First-principles data

PBEsol run on EuPd2Si2 in I4/mmm finished: lattice parameter a = 4.163 Å, c lattice constant = 9.950 Å, mass per unit volume = 8.108 g/cc, mean NN distance = 2.569 Å, minimum distance between any two atoms = 2.383 Å [experimental value: a = 4.242, c = 9.88 Å (295 K, synchrotron powder X-ray diffraction)]
PET-OMAD-S (machine-learned potential) run on WAl5 in P6_322, Al_W (q = 0), supercell of 36 atoms, under aluminum-rich conditions finished: ΔEf = 0.9 eV
MACE-MPA-0 (machine-learned potential) run on TaMo2 in Fmmm finished: V/N = 16 Å3/atom
PBEsol0 run on SnS2 in Fd-3m, Al substituting for Sn, 12.5% Al (remark: doubtful) finished: total magnetic moment per cell = 0.498 Bohr magnetons, maximum local spin moment = 0.050 Bohr magnetons
PET-OMat-S (machine-learned potential) run on NiCuAl2 in Imm2, (100) facet, film thickness 8.2 Å finished: surface energy = 1.5 J/m^2
HSE06@PBE run on wurtzite GaAs in P6_3mc, (10-10) facet, film thickness 3.5 Å finished: calculated band-gap energy = 2.3 eV [experimental value: bulk GaAs (zincblende, F-43m): band gap 1.42 eV (298 K)]
HSEsol run on CaPbB4C4 in I422, Pb_Ca (q = 0), 40-atom host supercell finished: calculated largest gap near EF = 0.680 eV, calculated HOMO-LUMO energy gap ΔEHL = 0.680 eV
LDA run on alpha-SnO in P4/nmm, sheet, 1 layer finished: ΔEf = -1.4 eV atom⁻¹
PW91 run on CuPt-ordered In2PAs in R3m, (11-20) surface, 6.3 Å film finished: ionization energy = 5.1 eV
PBEsol run on NbWS4, sheet finished: work function φ = 6.0 eV
r2SCAN+rVV10 run on beta-InSe in P63/mmc, Ge substituting for In, under -4.5% of biaxial strain in the (0001) plane, 1 in 16 (remark: doubtful: the moment doesn't fit the electron count, so bands are partly filled on this k-mesh) finished: total magnetic moment per cell = 0.556 Bohr magnetons, maximum local spin moment = 0.071 Bohr magnetons
PBE run on Co2GeSi in P2_1, (100) facet, film thickness 13.4 Å finished: work function φ = 4.5 eV